Simulation summary

Task: estimate the DFT-PBEsol result for IrTi4Al5 (P4/mmm).
Answer: elastic modulus C$_{33}$ 172.8 GPa, elastic modulus C$_{44}$ 119.4 GPa, Poisson's ratio (Voigt–Reuss–Hill average) 0.251, longitudinal wave velocity of the polycrystalline aggregate 6.552 km/s, v$_{t}$ (polycrystal) 3.779 km/s and Debye temperature from elastic constants 501.8 K

Q: What does DFT-r2SCAN give for triclinic CuAg$_{3}$Hg$_{2}$Si$_{2}$S$_{8}$ (P1) (under 0.5 GPa pressure)?
A: The m$_{e}$* is 0.20 m₀.

Task: estimate the DFT-r2SCAN result for cubic W$_{3}$Sn (Pm$\bar{3}$n).
Answer: E$_{form}$ 0.39 eV/atom

Q: What does r2SCAN+rVV10 give for ScHfPd4Si2 (Amm2)?
A: The atomic volume is 15.7 Å^3/atom.

Task: estimate the HSE06+D3(BJ) result for triclinic C$_{4}$H$_{5}$N$_{3}$S (P$\bar{1}$).
Answer: m$_{e}$* 1.82 m₀

Q: What does OFR2 give for trigonal TaMoSi$_{2}$C$_{4}$ (P3m1) (ordered P3m1 structure with 20% unlike-atom pairs)?
A: The DOS within ~0.4 eV of E$_{F}$ is 0.389 states/eV per atom.

Q: What does MS1 give for Cu4As6N12O (I-43m)?
A: The net spin moment is 0.17 Bohr magnetons per atom.

Experimentally, CaH2 (distorted PbCl2 type, Pnma) has a density of 1.9 g/cm³.
Q: What does DFT-HSE06 give for CaH2 (Fm-3m)?
A: The unit-cell edge length a is 5.426 Å, the mass density is 1.750 g/cm3, the mean NN distance is 2.350 Å, the shortest Ca nearest-neighbour distance is 2.350 Å and the d$_{max}$ from Ca to its first coordination shell is 2.350 Å.

Task: estimate the DFT (LDA) result for rhombohedral Sc$_{2}$FeCo$_{3}$ (R$\bar{3}$m) (under biaxial strain of +1.6% in the (0001) plane) (remark: doubtful).
Answer: atomic volume 12.7 Å^3/atom

Q: What does HSE06+D3 give for cubic Kr (Fm$\bar{3}$m) (under 1 GPa pressure)?
A: The atomic volume is 42.5 Å^3/atom.

Task: estimate the DFT-r2SCAN result for monoclinic ordered Zr$_{0.5}$Ti$_{0.5}$Se$_{2}$ (C2/m).
Answer: E$_{form}$ -1.26 eV/atom

Q: What does DFT-r2SCAN give for tetragonal AgInSe$_{2}$ (P4$_{2}$/m) (uniaxial strain ε = +0.5% along [100]) (remark: doubtful)?
A: The hole effective mass (harmonic mean over directions) is 0.834 m₀.

Q: What does DFT (LDA) give for tetragonal LiCd$_{2}$GaTe$_{4}$ (I$\bar{4}$)?
A: The hole effective mass (harmonic mean over directions) is 0.249 m₀, the shear modulus (VRH average) is 13.93 GPa, the E$_{VRH}$ is 37.37 GPa, the elastic modulus C$_{11}$ is 52.22 GPa and the elastic modulus C$_{12}$ is 34.30 GPa.

Q: What does DFT-r2SCAN give for orthorhombic MoIrCo$_{5}$Al (Amm2) (under biaxial strain of -1.5% in the (100) plane)?
A: The unit-cell edge length a is 4.142 Å, the b is 5.027 Å, the lattice parameter c is 8.755 Å, the mass density is 11.11 g/cm3, the mean NN distance is 2.445 Å and the shortest Mo nearest-neighbour distance is 2.428 Å.

Experiment gives In0.5Ga0.5N (alloy, wurtzite, P63mc) a band gap of 1.75 eV (film, 295 K, optical absorption).
Task: estimate the HSE06@PBE result for rhombohedral ordered In$_{0.5}$Ga$_{0.5}$N (R3m) (+1.2% shear deformation between [11$\bar{2}$0] and [1$\bar{1}$00]).
Answer: calculated minimum direct band gap 1.124 eV

Task: estimate the HSEsol result for orthorhombic ordered NaBr$_{0.5}$I$_{0.5}$ (Imma).
Answer: calculated band gap E$_{g}$ 4.46 eV